LDA predicts that PbSiCTe (R3m) has a volume per atom of 26 Å³/atom.
PBE predicts that CrNiC2O6 (R-3) has a total magnetic moment per atom of 0.2 μ_B/atom.
RPBE gives PtPdSi2 (Pmc21, orthorhombic) a theoretical band gap Eg of 0.0 eV.
PBEsol predicts that ordered AgIn0.5Al1.5 (Fmm2, orthorhombic) has an average DOS within approximately ±0.2 eV of the Fermi level of 0.375 states/eV per atom.
PBE gives Ti2CuAl (P4/mmm, tetragonal) (-0.5% isotropic strain within the (001) plane) an average DOS within approximately ±0.2 eV of the Fermi level of 1.005 states/eV per atom.
r2SCAN predicts that Sr2HfGeO6 (Fm-3m, cubic) has a theoretical Eg^dir of 5.382 eV.
PBE predicts that L10 FeNi (P4/mmm, tetragonal) has a total magnetic moment per atom of 1.6 μ_B/atom. In the lab, Fe0.5Ni0.5 (alloy, Fm-3m) shows a saturation moment per atom of 1.65 μB (magnetisation).
PBEsol predicts that ZrNbO4 (P-4m2, tetragonal) has an average DOS within approximately ±0.2 eV of the Fermi level of 0.638 states/eV per atom.
PBEsol gives NaFeO2 (sodium ferrite) (C2/m, monoclinic) a largest atomic spin magnetic moment of 3.630 μB. In the lab, NaFeO2 (β, Pna21) shows an ordered moment of 4.2 μB (for Fe, 290 K).
GW (G0W0@PBE) predicts that ordered Ge0.5Si0.5O2 (Cmmm, orthorhombic) (ε = +2.4% along [001], all other strain components zero) has a theoretical band gap Eg of 5.0 eV.
PBE gives CsCrP2Se7 (C2, monoclinic) (-0.5% [100] uniaxial strain) a total magnetic moment per atom of 0.3 μ_B/atom.
PBEsol gives CaMnBi2 (P4/nmm, tetragonal) (+2.4% isotropic strain within the (100) plane) an average DOS within approximately ±0.2 eV of the Fermi level of 0.345 states/eV per atom, a largest atomic spin magnetic moment of 3.676 μB and a direction-averaged in-plane stress σip (positive for tension) of 1.369 GPa. As measured, unstrained CaMnBi2 (P4/nmm) has an ordered moment of 3.68 μB (single crystal, for Mn, 50 K, single-crystal neutron diffraction).